Benchmark for Ta3Sn (Pm-3n)

Lattice constant a: measured: 5.278 Å (X-ray diffraction) | calculated: PBEsol 5.263 Å; r²SCAN 5.295 Å; LDA 5.228 Å; PBE 5.321 Å
Superconducting temperature: measured: 6.4 K (A15); 8.35 K (A15); 6 K (A15) | calculated: r2SCAN, by Allen and Dynes formula 20 K; PBEsol + SOC, by McMillan's formula 17 K; isotropic Eliashberg theory in r2SCAN 20 K; r2SCAN, by McMillan's formula 17 K; PBEsol + SOC 21 K; r²SCAN 20 K; anisotropic Eliashberg theory in r2SCAN 19.6 K; PBEsol + SOC, by Allen and Dynes formula 20 K
Volume: measured: 18.36 Å³/atom (diffraction) | calculated: PET-MAD-S 1.6 (machine-learned potential) 18.43 Å³/atom; CHGNet 0.3.0 (machine-learned potential) 18.88 Å³/atom; PET-OMAD-S (machine-learned potential) 18.12 Å³/atom; PBEsol 18.21 Å³/atom; MS2 18.21 Å³/atom; SevenNet-l3i5 (machine-learned potential) 18.89 Å³/atom; SevenNet-0 (machine-learned potential) 18.93 Å³/atom; PBE 18.83 Å³/atom; LDA 17.86 Å³/atom; WC 18.31 Å³/atom; r2SCAN+SOC 18.52 Å³/atom; r²SCAN 18.54 Å³/atom; HSE06 18.54 Å³/atom; optB88-vdW 18.8 Å³/atom
Band gap: measured: 0 eV (A15, a metal, no gap) | calculated: PBE 0.00 eV; vdW-DF-C09 0.00 eV; PBEsol 0.00 eV; vdW-DF-cx 0.00 eV; HSE03 0.00 eV; LDA 0.00 eV; vdW-DF3-opt2 0.00 eV; PW91 0.00 eV; optB88-vdW 0.00 eV; SCAN 0.00 eV; HSE06 0.00 eV; OFR2 0.00 eV; LAK 0.00 eV; r²SCAN 0.00 eV